DFT results

Within r2SCAN+rVV10, rhombohedral Bi (300 K) (remark: metallic, and in good metals electrons carry most of the heat; the lattice part leaves out scattering by electrons, so may be too high) is found to have a lattice thermal conductivity (a) of 3.7 W/(m K), a lattice thermal conductivity (b) of 3.7 W/(m K) and a lattice thermal conductivity (c) of 2.7 W/(m K). Measurements on Bi (R-3m) find a thermal conductivity of 9 W/(m K) (single crystal, in the basal plane, 298 K) and a thermal conductivity of 6.65 W/(m K) (single crystal, along c, 303 K).
Within r2SCAN+rVV10, monoclinic AlTe [C2/m] (300 K) is found to have a lattice thermal conductivity of 5.8 W/(m K), an isotopically pure lattice thermal conductivity of 6.1 W/(m K), a lattice thermal conductivity in 100 nm grains of 3.4 W/(m K), a lattice thermal diffusivity of 4.8 mm²/s, an isochoric heat capacity of 1.21 MJ/(m³ K) and a heat capacity weighted anharmonic linewidth percent of frequency of 0.64.
rhombohedral Sr₃DyRhO₆ [R3̄c] (300 K) was studied in DFT (r2SCAN), where its lattice thermal conductivity (a) equals 4.2 W/(m K), its lattice thermal conductivity (b) equals 4.2 W/(m K) and its lattice thermal conductivity (c) equals 7.5 W/(m K).
Gd2S3-type Y₂O₃ (300 K) was studied in DFT (r2SCAN), where its lattice thermal conductivity (a) equals 3.5 W/(m K), its lattice thermal conductivity (b) equals 5.3 W/(m K) and its lattice thermal conductivity (c) equals 1.8 W/(m K). Experiment gives Y2O3 (Ia-3) a thermal conductivity of 12.8 W/(m K) (295 K) and a thermal conductivity of 13.5 W/(m K) (approximate value).